Simulation summary

With r2SCAN, we obtain for Ni2IrZn2 (C2/m, #12) a volume of 12.3 A^3/atom.

Calculations on MnCu3 (Pm-3m, #221) with r2SCAN yield a volume of 12.4 A^3/atom.

Calculations on CaLaNi4 (F-43m, #216) with r²SCAN+rVV10 yield a volume of 15.4 A^3/atom.

With r²SCAN+rVV10, we obtain for CaGaI3 (Cmcm) a volume of 36.8 A^3/atom.

Calculations on Au3RhCl6 (R-3, #148) with r2SCAN yield a volume of 23.6 A^3/atom.

With vdW-DF-cx, we obtain for SrGeCl4 (P2/c, #13) a volume of 26.3 A^3/atom.

Calculations on NaPdH (P4/mmm, #123) with r2SCAN yield a volume of 12.4 A^3/atom.

With r²SCAN+rVV10, we obtain for PdTlPbBi (Cmc21, #36) (spin polarisation off) a volume of 25.9 A^3/atom.

With r2SCAN, we obtain for ErRh3B2 (P6/mmm, #191) a volume of 12.9 A^3/atom. Experiment gives ErRh3B2 (C2/m) a volume of 12.79 Å³/atom (diffraction).

Calculations on Pd6Si2P (P-62m, #189) with r2SCAN yield a volume of 14.1 A^3/atom.

With r2SCAN, we obtain for IrCu8 (I4/mmm, #139) a volume of 11.8 A^3/atom.

With r2SCAN, we obtain for BaCdZnO3 (Pmmn, #59) a volume of 14.7 A^3/atom.

With r2SCAN, we obtain for LaPdIn (P-62m, #189) a volume of 24.2 A^3/atom.

Calculations on La2CuNbO6 (P21/c, #14) with r2SCAN yield a volume of 13.7 A^3/atom.

Calculations on LiBaCuGe (P21/m, #11) with PBE yield a volume of 23.4 A^3/atom.

With r2SCAN, we obtain for PuHfNi2 (Amm2, #38) a volume of 17.5 A^3/atom.

Calculations on α-AuSe with r²SCAN+D4 yield a volume of 23.9 A^3/atom. As measured, it has a volume of 23.11 Å³/atom (diffraction).

With r2SCAN, we obtain for NpO3 (Pnma) a volume of 17.3 A^3/atom.

With r2SCAN, we obtain for CaLa3H11 (R3m, #160) a volume of 11.8 A^3/atom.

Calculations on Rh2InSn2 (P-3m1, #164) with r2SCAN yield a volume of 19.4 A^3/atom.

Calculations on α-Pb3V2O8 (C2) with r²SCAN+rVV10 yield a volume of 14.8 A^3/atom. Experiment gives Pb3V2O8 (R-3m) a volume of 16.27 Å³/atom (diffraction).

Calculations on LaPtGa (P-62m) with BEEF-vdW yield a volume of 22.5 A^3/atom.

Calculations on Tl2ZnSe4 (P1) with vdW-DF-cx yield a volume of 25.7 A^3/atom.

Calculations on Ca26PoS27 (I4/mmm, #139) with r2SCAN yield a volume of 23.4 A^3/atom.

Calculations on Ti2WB6 (R3m) with r2SCAN yield a volume of 8.9 A^3/atom.

With r2SCAN, we obtain for FeN (F-43m) a volume of 10.9 A^3/atom. In experiments on it, the volume is 9.99 Å³/atom (diffraction).

With r²SCAN+rVV10, we obtain for BaAl2O(BO3)2 (R32, #155) a volume of 14.8 A^3/atom.

Calculations on Ag2CdCl4 (Imma, #74) with r²SCAN+rVV10 yield a volume of 24.3 A^3/atom.

Calculations on LaSm3Bi8O18 (P1, #1) with r2SCAN yield a volume of 16.3 A^3/atom.

Calculations on Pb2O(SO4) (C2/m, #12) with r2SCAN yield a volume of 15.7 A^3/atom. Experiment gives Pb2O(SO4) (C2/m) a volume of 15.39 Å³/atom (diffraction).

Calculations on fluorite-type BaBr2 (Fm-3m) with r2SCAN yield a volume of 38.4 A^3/atom. In the lab, BaBr2 (Pnma) shows a volume of 33.90 Å³/atom (diffraction).

Calculations on MnIBr (P2/m, #10) with r²SCAN+rVV10 yield a volume of 30.1 A^3/atom.